Li2HgSiSe2Te2 (Fmm2, orthorhombic), applied [010]–[100] shear of +3.6%
functional: PET-MAD-S 1.6 (machine-learned potential)
lowest zone-centre optic mode frequency (negative when imaginary): 26.82 cm-1

K2NiF4-type dicalcium silicate, biaxial ε∥ = +1%, (100) plane
functional: BEEF-vdW
lowest zone-centre optic mode frequency (negative when imaginary): 182.9 cm-1

ordered Cd0.25Mg0.75Te0.25S0.25Se0.5 (Amm2, orthorhombic)
functional: r2SCAN
lowest zone-centre optic mode frequency (negative when imaginary): 38.24 cm-1

AuAlS2 (C2/c, monoclinic), biaxial ε∥ = +0.75%, (001) plane
functional: PBEsol
lowest zone-centre optic mode frequency (negative when imaginary): 54.82 cm-1

Al2NP (P-4m2, tetragonal)
functional: vdW-DF3-opt2
lowest zone-centre optic mode frequency (negative when imaginary): 114.0 cm-1

CuIn2PSe2 (I-4m2, tetragonal), under 4 GPa
functional: r2SCAN
remark: doubtful
lowest zone-centre optic mode frequency (negative when imaginary): 43.65 cm-1

PdCu2Ga (P4/mmm, tetragonal)
functional: r2SCAN
remark: doubtful: differences from other cells or methods may come from unequal k-meshes, smearings or other settings
lowest zone-centre optic mode frequency (negative when imaginary): 126.4 cm-1

wolframite-type magnesium tungstate (P2/c, monoclinic), (001)-plane biaxial strain: +1.6%, cell clamped out of plane
functional: r2SCAN
lowest zone-centre optic mode frequency (negative when imaginary): 89.59 cm-1
average high-frequency dielectric constant: 4.043
mean long-wavelength refractive index: 2.011
experiment: unstrained MgWO4 (P2/c): refractive index = 2.0478 (at 633 nm, middle principal value, prism coupler)

Rh2AgZn3 (Cmmm)
functional: PBEsol
lowest zone-centre optic mode frequency (negative when imaginary): 78.81 cm-1

ZnMg2 (I4/mcm, tetragonal)
functional: vdW-DF-cx
lowest zone-centre optic mode frequency (negative when imaginary): 120.4 cm-1

ZrMoSe4 (P-6m2, hexagonal)
functional: BEEF-vdW
lowest zone-centre optic mode frequency (negative when imaginary): 11.18 cm-1

PbCdSn2Se4 (C2/m, monoclinic), (010)-plane biaxial strain: +3%, cell clamped out of plane
functional: r2SCAN
lowest zone-centre optic mode frequency (negative when imaginary): -52.31 cm-1

Ba2P (I4_1/amd, tetragonal)
functional: HSE06
lowest zone-centre optic mode frequency (negative when imaginary): 44.00 cm-1

TiV4Mo3 (P4/mmm, tetragonal)
functional: PBEsol
lowest zone-centre optic mode frequency (negative when imaginary): 136.6 cm-1

Sn2HfTe6 (C2/m, monoclinic), lattice fixed to that of Sn2TiTe6
functional: rVV10
lowest zone-centre optic mode frequency (negative when imaginary): 22.65 cm-1

Ag3PS4 (Pmn21), +1.5% biaxial strain in the (001) plane, other dimensions held
functional: HSE06
lowest zone-centre optic mode frequency (negative when imaginary): 28.31 cm-1